First-principles data

Si2CGe (space group P-4m2), [110] axis strained uniaxially by +1% by LAK → volume per atom 15.6 Å3/atom
InAl2NSb2 (space group I-4m2) by PET-OMat-S (machine-learned potential) → volume per atom 22.9 Å3/atom
tantalum vanadium oxide (TaVO5) (space group P2_1/m), under an applied pressure of 1.5 GPa by r²SCAN → volume per atom 12.8 Å3/atom; vs lab value: TaVO5 (Pnma) at ambient pressure: volume = 16.19 Å³/atom (diffraction)
SbGaN2 (space group P3m1) by MACE-MPA-0 (machine-learned potential) → volume per atom 17.3 Å3/atom
NbVZn4 intermetallic (space group P6_3/mmc) by PBE → volume per atom 14.7 Å3/atom
Fe3Co2Ni2 intermetallic (space group Cm) by MACE-MPA-0 (machine-learned potential) → volume per atom 11.5 Å3/atom
Cd2BeS2Se (space group P3m1) by PBEsol → volume per atom 22.1 Å3/atom
Ga4SbAs3 (space group P-43m) by PET-OMat-S (machine-learned potential) → volume per atom 25.4 Å3/atom
Ag2PbSnTe4 (space group I-4) by PBEsol → volume per atom 35.6 Å3/atom
double perovskite Ba2ScNbO6 (space group Fm-3m) by PET-OMat-S (machine-learned potential) → volume per atom 14.5 Å3/atom
magnesium ruthenium phosphide (MgRuP2) (space group R3m), under an applied pressure of 4 GPa by PET-OMAD-S (machine-learned potential) → volume per atom 19.2 Å3/atom
Ag2In3 intermetallic (space group C2/m) by PBEsol → volume per atom 21.1 Å3/atom
ZrWMo intermetallic (space group Imma), ε_biax = +1% in the (001) plane by PBEsol → volume per atom 18.1 Å3/atom
Ag3AuI4 (space group P3m1), -1% biaxial strain in the (0001) plane by PBE+D3(BJ) → volume per atom 30.3 Å3/atom
ZrVSi2 (space group Pmc21) by PET-MAD-S 1.6 (machine-learned potential) → volume per atom 15.4 Å3/atom
Ti2CuAl intermetallic (space group Pmmm) by EAM (force field) (remark: doubtful: it relaxed to a cell whose proportions differ from the given one's by over 8%) → volume per atom 16.1 Å3/atom
yttrium scandium indium nitride (Y9Sc2InN12) (space group C2/m), [001] axis strained uniaxially by +2% by PET-OMat-S (machine-learned potential) → volume per atom 14.2 Å3/atom
Ga4PAs2Sb (space group Pm) by PBE → volume per atom 24.5 Å3/atom
barium strontium niobium oxide (BaSrNb2O6) (space group Fm-3m), ε_biax = -2.25% in the (001) plane by PBE → volume per atom 13.2 Å3/atom
bcc elemental rubidium by PET-OMAD-S (machine-learned potential) → volume per atom 84.4 Å3/atom; vs lab value: volume = 88.56 Å³/atom (90 K, diffraction)
bismuth iron oxide (space group R3c) by PBE (remark: not the ground state; doubtful) → volume per atom 12.4 Å3/atom; vs lab value: volume = 12.47 Å³/atom (295 K, diffraction)
CdZn2S2Se (space group I-4m2) by CHGNet 0.3.0 (machine-learned potential) → volume per atom 23.3 Å3/atom
hexagonal close-packed aluminium by revPBE → volume per atom 16.5 Å3/atom; vs lab value: Al (Fm-3m): volume = 16.41 Å³/atom (diffraction)
ilmenite-type ZnSnO3 (space group R-3) by PBE → volume per atom 11.9 Å3/atom
nickel indium silicide (Ni4InSi) (space group P-6m2) by PBEsol → volume per atom 12.1 Å3/atom
Ge5SiN8 (space group R-3m), +1% biaxial strain in the (10-10) plane by MACE-MPA-0 (machine-learned potential) → volume per atom 10.1 Å3/atom
pyrite-type titanium(IV) oxide by SevenNet-0 (machine-learned potential) → volume per atom 9.7 Å3/atom; vs lab value: TiO2 (P42/mnm): volume = 10.39 Å³/atom (300 K, diffraction)
hafnium cobalt silicide (Hf3Co2Si3) (space group Cmcm) by PBE → volume per atom 15.2 Å3/atom
In3Ge2 (space group R-3m) by rVV10 → volume per atom 25.2 Å3/atom
hexagonal tantalum disilicide by r²SCAN → volume per atom 14.4 Å3/atom; vs lab value: volume = 14.47 Å³/atom (diffraction)
gallium aluminum nitride (Ga3AlN4) (space group P3m1) by PBEsol+D3 → volume per atom 11.1 Å3/atom
Sn3Ge3N8 (space group Pm), ε_biax = +0.75% in the (100) plane by PBE → volume per atom 15.0 Å3/atom